DFT results

* rhombohedral LiInNF (R3m): PBE+D3(BJ) effective mass of electrons 0.22 m₀
* triclinic Ga2ScAlO6 (P1), (100)-plane biaxial strain: +0.5%: DFT (LDA) hole effective mass (harmonic mean over directions) 3.266 m₀
* cubic LiPtInPb (F-43m): DFT-PBEsol mean atomic volume 19 A^3/atom
* ordered Mo0.5W0.5S2, nanosheet, +3% equibiaxial in-plane strain: hybrid DFT (HSE06) valence band maximum below the vacuum level 6.1 eV
* CsK3Hg4Sb4 (P2/m), +4.5% uniaxial strain along [100], other dimensions held: PET-OMat-S (machine-learned potential) strain energy 12.46 meV atom⁻¹, tension-positive uniaxial stress 2.179 GPa
* orthorhombic TaWN2 (Pmm2), (100)-plane biaxial strain: +3%: DFT-PBE mean atomic volume 11 A^3/atom
* YCr4Ge2 (P42/mnm): DFT-PBE net magnetization 0.0 μ_B/atom
* orthorhombic MgAl2HfO6 (Pmma), ordered, space group Pmma, 67% unlike pairs: DFT-PBEsol (remark: doubtful: it includes the strain energy of another functional's geometry) energy relative to the Imm2 ordering -0.688 meV atom⁻¹
* BeCd3S2Se2 (P3m1): PET-OMAD-S (machine-learned potential) mean atomic volume 24 A^3/atom
* monoclinic ordered WS0.75Se1.25 (Cm), ordered, space group Cm, 55% unlike pairs: PBE0@PBE calculated minimum vertical band gap 2.537 eV
* tetragonal Th2SbN2 (I4/mmm), (001)-plane biaxial strain: -3%: DFT-PBEsol density of electronic states g(E) within roughly 0.2 eV on either side of the Fermi level 0.183 states/eV per atom, strain energy 24.49 meV atom⁻¹, avg. in-plane stress (+ = tension) -6.116 GPa
* InGa5N6 (Cm): PET-OMAD-S (machine-learned potential) mean atomic volume 12 A^3/atom
* monoclinic Li4LaNbN4 (P2/m): PET-OMat-S (machine-learned potential) enthalpy of formation -0.9 eV/atom
* fcc Co, treated as non-magnetic: DFT (r2SCAN) density of electronic states g(E) within roughly 0.4 eV on either side of the Fermi level 2.029 states/eV per atom, energy difference ΔE relative to the calculation started from ferromagnetic (FM) order 495.3 meV per Co atom
* monoclinic RuTaTe4 (P2/m): rev-vdW-DF2 enthalpy of formation -0.2 eV/atom
* tetragonal BaAl2HfO6 (P4/mmm), under 5 GPa: DFT-PBEsol length of lattice vector a 3.703 angstrom, unit-cell parameter c 7.370 angstrom, theoretical density 7.653 g/cm^3, mean nearest-neighbor separation 1.977 angstrom, shortest Ba–neighbor distance in the first coordination shell 2.619 angstrom, longest Ba–neighbour distance in the first coordination sphere 2.816 angstrom
* Nb2CN (P4/mmm): DFT-PBE density of electronic states g(E) within roughly 0.2 eV on either side of the Fermi level 0.416 states/eV per atom, mean Fermi velocity ⟨v_F⟩ 8.316 10⁵ m/s
* tetragonal TiCoCuAl (P4mm): PET-OMat-S (machine-learned potential) incompressibility 137 GPa
* Hf2TiSnO8 (Immm), +0.75% uniaxial strain along [010]: DFT-PBEsol longest Hf–neighbour distance in the first coordination sphere 2.085 angstrom, mean strain normal to the load axis -0.118 %
* tetragonal CeZnCuO4 (I4mm): DFT (r2SCAN) mean atomic volume 12 A^3/atom
* TaSi2C3 (P3m1): DFT-PBEsol density of electronic states g(E) within roughly 0.4 eV on either side of the Fermi level 0.209 states/eV per atom
* rhombohedral MgPbO3 (R3c): SCAN (remark: doubtful: it includes the strain energy of another functional's geometry) enthalpy of formation -1.8 eV/atom
* MnSb2F12, sheet, +1.5% uniaxial strain in its plane, at right angles to a shortest lattice vector: DFT (r2SCAN) largest local spin magnetic moment μ_spin 4.261 μB, strain energy 0.354 meV atom⁻¹, in-plane uniaxial stress (+ tensile, − compressive) 0.452 N/m
* orthorhombic NaOH, under 6 GPa: PBE+D3 mean atomic volume 9 A^3/atom; vs measured: NaOH (P21/m) at ambient pressure: volume 10.98 Å³/atom (diffraction)
* tetragonal TeSe2 (P4_32_12), (110)-plane biaxial strain: -1%: HSE03 (remark: doubtful: the step to a band edge, which was taken from another method's bands, may not hold here) calculated minimum vertical band gap 1.278 eV
* tetragonal CaCdBiF (P4/nmm): PET-MAD-S 1.6 (machine-learned potential) enthalpy of formation -1.8 eV/atom
* monoclinic ordered Sn1.5Ge0.5SiN4 (Pm), (100)-plane biaxial strain: +2%: HSE06@PBE calculated minimum vertical band gap 2.171 eV
* monoclinic ordered SnS0.75Se1.25 (Cm), (100)-plane biaxial strain: +1%: PBEsol+D3(BJ) (remark: doubtful) effective mass of electrons 0.28 m₀
* trigonal ordered In0.25Ga0.75N (P3m1), under uniaxial strain of -1% in the [0001] direction: GFN1-xTB (tight binding) strain energy 0.720 meV atom⁻¹, tension-positive uniaxial stress -1.647 GPa
* tetragonal K2SbNbO6 (P4/mmm): DFT (LDA) (remark: doubtful: it includes the strain energy of another functional's geometry) enthalpy of formation -2.4 eV/atom
* monoclinic ordered NiSi0.25Ge0.75 (Cm): PBE+rVV10L density of electronic states g(E) within roughly 0.2 eV on either side of the Fermi level 0.362 states/eV per atom
* TiCrN2 (P-6m2), at 4 GPa: DFT (LDA) density of electronic states g(E) within roughly 0.2 eV on either side of the Fermi level 0.969 states/eV per atom, mean Fermi velocity ⟨v_F⟩ 1.838 10⁵ m/s, near-E_F spin polarization 29.72 %